DFT results

## zinc-blende aluminium nitride
DFT-LDA results
⟨ε∞⟩: 4.559
static refractive index n(0) averaged over directions: 2.135
extraordinary minus ordinary refractive index: 0.000
experimental value: electronic permittivity 4.2 (zinc blende); AlN (P63mc): refractive index 2.1 (infrared)

## zirconium(IV) selenide (ZrSe2) in P42/nmc, No. 137
r2SCAN meta-GGA results
remark: doubtful
⟨ε∞⟩: 15.46

## wurtzite ZnO in P63mc
DFT (PBE) results
remark: doubtful
⟨ε∞⟩: 5.740
static refractive index n(0) averaged over directions: 2.396
experimental value: electronic permittivity 3.74 (wurtzite), refractive index 2.013 (zincite, at 589 nm)

## zinc-blende barium sulphide
DFT-LDA results
⟨ε∞⟩: 3.900
static refractive index n(0) averaged over directions: 1.975
extraordinary minus ordinary refractive index: 0.000
experimental value: BaS (Fm-3m): refractive index 2.155 (at 589 nm); BaS (rock-salt, Fm-3m): electronic permittivity 4.5

## Al3BN4 in P-43m, +3.6% biaxial strain in the (001) plane, other dimensions held
DFT (PBE) results
⟨ε∞⟩: 4.990
static refractive index n(0) averaged over directions: 2.234
extraordinary minus ordinary refractive index: -0.002

## AlInN2 in R-3m, No. 166
DFT (PBEsol) results
⟨ε∞⟩: 7.213

## InGa3SeS3 in P3m1, No. 156, -3% strain along [0001], no Poisson relaxation
PBE+D3(BJ) results
remark: doubtful
⟨ε∞⟩: 7.397

## BaTiO3 in Amm2
DFT (PBEsol) results
⟨ε∞⟩: 6.032
static refractive index n(0) averaged over directions: 2.456
experimental value: refractive index 2.395 (orthorhombic, at 589 nm, least principal value); BaTiO3 (P4mm): electronic permittivity 5.76 (approximate, square of visible refractive index 2.4)

## thallium arsenic selenide (Tl3AsSe3) in R3m, No. 160, under biaxial strain of -2% in the (10-10) plane
DFT (PBE) results
remark: doubtful
⟨ε∞⟩: 10.85
static refractive index n(0) averaged over directions: 3.293
experimental value: unstrained Tl3AsSe3 (R3m): refractive index 3.15 (single crystal, at 3390 nm, light polarisation listed as perpendicular, [100] acoustic wave)

## SnSi4C5 in I-4m2, No. 119, at 5 GPa
DFT (PBEsol) results
remark: doubtful
⟨ε∞⟩: 7.529

## ScGaAlN3 in I4mm
DFT (PBEsol) results
remark: doubtful
⟨ε∞⟩: 9.900
static refractive index n(0) averaged over directions: 3.146

## TiSiC2 in P3m1, No. 156
DFT (PBEsol) results
remark: doubtful
⟨ε∞⟩: 15.33
static refractive index n(0) averaged over directions: 3.915

## wurtzite magnesia in P63mc, No. 186
DFT-LDA results
⟨ε∞⟩: 3.042
experimental value: MgO (cubic, Fm-3m): electronic permittivity 2.964

## zinc-blende gallium(III) phosphide, cell parameters taken from AlP
r2SCAN meta-GGA results
⟨ε∞⟩: 9.447
static refractive index n(0) averaged over directions: 3.074
extraordinary minus ordinary refractive index: 0.000
experimental value: unstrained GaP (F-43m): electronic permittivity 9.11 (300 K); unstrained GaP (sphalerite, F-43m): refractive index 3.2

## CuAu-ordered Ga2PAs, cell parameters taken from Al2PAs
DFT (PBE) results
remark: doubtful
⟨ε∞⟩: 12.56
static refractive index n(0) averaged over directions: 3.544

## GaAlN2 in P3m1, No. 156
DFT (PBE) results
⟨ε∞⟩: 5.077
static refractive index n(0) averaged over directions: 2.253
extraordinary minus ordinary refractive index: 0.038
experimental value: Al0.5Ga0.5N (alloy, P63mc): electronic permittivity 4.4 (film, in the basal plane, infrared ellipsometry)

## trilithium nitride (Li3N) in P6/mmm, No. 191, ε_biax = +2% in the (0001) plane, all other strains zero
DFT (PBEsol) results
remark: doubtful
⟨ε∞⟩: 5.942
static refractive index n(0) averaged over directions: 2.438
experimental value: unstrained Li3N (P6/mmm): refractive index 2.12 (at 589 nm)

## K2PtC2 in P-3m1, No. 164, strained +5.4% in shear between [11-20] and [1-100]
DFT (PBE) results
remark: doubtful
⟨ε∞⟩: 8.499
static refractive index n(0) averaged over directions: 2.915

## WMoS3Se in P3m1, No. 156
PBE+D3(BJ) results
remark: doubtful
⟨ε∞⟩: 12.73
static refractive index n(0) averaged over directions: 3.568

## rutile-type silicon dioxide, -3% strain applied along the [100] axis
PBE+D2 results
⟨ε∞⟩: 3.446
experimental value: unstrained SiO2 (amorphous): electronic permittivity 2.25

## cubic diamond (carbon), strained +3.6% in shear between [110] and [001]
PBE+D4 results
⟨ε∞⟩: 5.853
static refractive index n(0) averaged over directions: 2.419
experimental value: unstrained C (diamond, Fd-3m): electronic permittivity 5.7 (from n squared), refractive index 2.42 (at 514.5 nm)

## Sc3InAl2N6 in Cm, No. 8, under biaxial strain of -0.75% in the (001) plane
DFT (PBEsol) results
remark: doubtful
⟨ε∞⟩: 8.558
static refractive index n(0) averaged over directions: 2.925

## cubic boron monophosphide
PBE+D3(BJ) results
⟨ε∞⟩: 9.149
static refractive index n(0) averaged over directions: 3.025
extraordinary minus ordinary refractive index: 0.000
experimental value: electronic permittivity 8.2 (zinc-blende), refractive index 3.25 (at 589 nm)

## Na3Cl2Br in P-6m2, No. 187
PBE+D3(BJ) results
⟨ε∞⟩: 2.653